Simulation summary

formula, symmetry, system, method, result, observed
TiNb2Ga4, I4/mmm, -, r2SCAN, lightness (L*) 77; a* coordinate in CIELAB color space 2; CIELAB yellow-blue coordinate b* 1; C*ab 2, -
HfCu4Zn4, I4/mmm, -, r2SCAN, imaginary part of the dielectric constant due to interband transitions at 3 eV 12; imaginary part of the dielectric constant due to interband transitions at 5 eV 8.3, -
Zr₁₀GeSb₆, P3̄1m, -, r2SCAN, enthalpy of formation -0.9 eV per atom, -
Y₄SnTe₃, Cmmm, -, r2SCAN+rVV10, C_abs/V of a small sphere in water (400–700 nm) 17 μm²/μm³; C_abs/V of a small sphere in water (700–1350 nm) 15 μm²/μm³, -
Hf3NbAl8, R3m, -, r2SCAN, imaginary part of the dielectric constant due to interband transitions at 0.5 eV 66; imaginary part of the dielectric constant due to interband transitions at 0.75 eV 41; imaginary part of the dielectric constant due to interband transitions at 1 eV 35; imaginary part of the dielectric constant due to interband transitions at 1.25 eV 29; imaginary part of the dielectric constant due to interband transitions at 1.5 eV 26; imaginary part of the dielectric constant due to interband transitions at 2 eV 30, -
C32H26N2O4, P-1, -, r2SCAN+rVV10, mean Bader effective charge QB of C 0.20 e; mean Bader effective charge QB of H 0.04 e; mean Bader effective charge QB of O -1.21 e; mean Bader effective charge QB of N -1.27 e, -
BaAg2Ga, R-3m, -, r2SCAN, imaginary part of the dielectric constant due to interband transitions at 0.5 eV 50; imaginary part of the dielectric constant due to interband transitions at 0.75 eV 28; imaginary part of the dielectric constant due to interband transitions at 1 eV 20; imaginary part of the dielectric constant due to interband transitions at 1.25 eV 15; imaginary part of the dielectric constant due to interband transitions at 1.5 eV 17; imaginary part of the dielectric constant due to interband transitions at 2 eV 8.7, -
Y₄GaSnO, Cmcm, -, r2SCAN, saturation magnetization 0.048 T; spin polarisation P(EF) 68 %, -
Zr₃Ni₆Zn₂, Im3̄m, -, r2SCAN, electric field gradient (EFG) Vzz at zirconium nuclei 0.76 ×10²¹ V/m²; asymmetry parameter of the electric field gradient at Zr 0.00; abs(CQ) for Zr 3.24 MHz; highest Zr NQR frequency 0.973 MHz; electric field gradient (EFG) Vzz at nickel nuclei -1.64 ×10²¹ V/m²; asymmetry parameter of the electric field gradient at Ni 0.63, -
Ti₅Rh₄Pt, P4/mmm, -, r2SCAN, ρλ along the worst axis 18.8 ×10⁻¹⁶ Ω m², -
C₈H₉NO₃, P2₁, -, r2SCAN+rVV10, electron DOS effective mass 3.0 m0; 300 K effective density of conduction-band states NC 1.3e+20 cm^-3; energy separation to the next conduction band 0.12 eV; valence-band hole effective mass 2.7 m0; density-of-states mass md* for holes 3.2 m0; valence-band effective DOS at room temperature 1.4e+20 cm^-3, -
Ba₂MnPd₃As₄, P4̄m2, -, r2SCAN, ρλ along the worst axis 144 ×10⁻¹⁶ Ω m², -
Sr₃Au₉Ga₂, Immm, -, r2SCAN, avg. Bader vol. (Sr) 18.3 Å3; avg. Bader vol. (Au) 24.6 Å3; avg. Bader vol. (Ga) 16.1 Å3, -
SnNbTe2, P-6m2, -, r2SCAN+rVV10, per-atom electron population of the occupied Te(5s) states 1.7; mean energy of the filled tellurium 5s states measured from the Fermi level -11.54 eV; per-atom electron population of the occupied Te(5p) states 4.2; mean energy of the filled tellurium 5p states measured from the Fermi level -3.17 eV, -
Ga₂SnSe₄, Cccm, -, r2SCAN+rVV10, hole effective mass along the c axis 0.27 m0; mh* (∥ b) 0.40 m0; a-axis hole effective mass 2.7 m0, -
LiTl2PaS4, P2/m, -, r2SCAN+rVV10, electron DOS effective mass 3.2 m0; 300 K effective density of conduction-band states NC 1.4e+20 cm^-3; energy separation to the next conduction band 0.08 eV; valence-band hole effective mass 0.78 m0; density-of-states mass md* for holes 1.1 m0; valence-band effective DOS at room temperature 2.9e+19 cm^-3, -
Tl4Bi3MnS8, R-3m, -, HSE06, calculated energy gap 0.0 eV, -
Cu3Ti2Nb2O12, C2/m, -, r2SCAN, dNN(Cu–O) 1.94 Å; dNN(Ti–O) 1.97 Å; dNN(Nb–O) 1.98 Å, -
In2CrTiF8, P-1, -, r2SCAN+U+rVV10 shifted to the HSE06 gap, "calculated absorption onset relative to the band gap 0.12 eV; photon energy at which the direct absorption coefficient reaches 10 μm⁻¹ 2.82 eV; coefficient of direct absorption for 589 nm light 0.00 per μm; ideal solar cell efficiency η (thickness L = 0.5 μm, direct absorption) 10.3 %", -
Pt3CrTe8, C2/m, -, r2SCAN+rVV10, second-order elastic constant C11 40.9 GPa; second-order elastic constant C12 27.0 GPa; second-order elastic constant C13 26.5 GPa; second-order elastic constant C22 136 GPa; second-order elastic constant C23 43.7 GPa; second-order elastic constant C33 135 GPa, -
Co6Ni5Pt, Immm, -, r2SCAN, N(EF) with SOC 0.68 per eV per atom; atomisation energy per atom including spin-orbit effects 4.68 eV per atom, -
La₂CuGaSe₅, Cmc2₁, -, r2SCAN+rVV10 shifted to the HSE06 gap, "na(589 nm) 3.33; n (E ∥ b, λ = 589 nm) 3.15; refractive index for 589 nm light polarised parallel to the c-axis 3.28", -
ZrNiRhAu, Pmmm, -, r2SCAN, ρλ along the worst axis 50.3 ×10⁻¹⁶ Ω m², -
K₂Na₄Co₂O₅, P4₂/mnm, -, HSE06, calculated energy gap 3.2 eV, -
La5Sn2, C2/c, -, r2SCAN, intraband plasma frequency 1.74 eV; Fermi velocity vF (rms) 1.93 ×10⁵ m/s; ρ0λ product 33.8 ×10⁻¹⁶ Ω m²; smallest principal plasma frequency 1.63 eV; maximum plasma frequency 1.83 eV; ρλ product along the best axis 30.9 ×10⁻¹⁶ Ω m², -
Al2Si2O5(OH)4, Cc, -, r2SCAN+rVV10, atomic volume 10 Å3/atom, volume 9.68 Å³/atom (diffraction)
TiPd₂Au₂, C2/m, -, r2SCAN, enthalpy of formation -0.5 eV per atom, -
Cs4RuO5, C2, 99Ru Mössbauer spectrum, r2SCAN, Ru isomer shift relative to Ru metal 0.36 mm/s; electric quadrupole interaction parameter eQV_zz for ruthenium -2.00 mm/s; electric field gradient (EFG) Vzz at ruthenium nuclei -25.8 ×10²¹ V/m²; asymmetry parameter of the electric field gradient at Ru 0.13, -
NaGeBr₃, R3c, -, r2SCAN+rVV10, per-atom electron population of the occupied Ge(4s) states 1.9; band center ε_4s − E_VBM of occupied Ge states -6.66 eV; per-atom electron population of the occupied Ge(4p) states 1.7; per-atom electron population of the occupied Br(4p) states 5.4; band center ε_4p − E_VBM of occupied Br states -2.80 eV, -
K₂NiH₆, Fm3̄m, -, r2SCAN, enthalpy of formation -0.3 eV per atom, -
(CH₃NH₃)₂NaRuCl₆, C2/m, -, r2SCAN+rVV10, Ru local moment 0.74 Bohr magnetons, -
CaCuAs, P63/mmc, -, r2SCAN, avg. Bader vol. (Ca) 13.6 Å3; avg. Bader vol. (Cu) 17.2 Å3; avg. Bader vol. (As) 28.6 Å3, -